Computed values

With DFT (r2SCAN), we obtain for orthorhombic titanium tungsten vanadium oxide (Ti$_{2}$WVO$_{8}$) (space group Cmmm) (remark: not the ground state) a V/N of 10.7 Å³ per atom.
With PET-MAD-S 1.6 (machine-learned potential), we obtain for α-titanium (biaxially strained by +0.8% in the (0001) plane) a V/N of 17.6 Å³ per atom. Experiment gives unstrained Ti (P63/mmc) a volume of 17.66 Å³/atom (diffraction).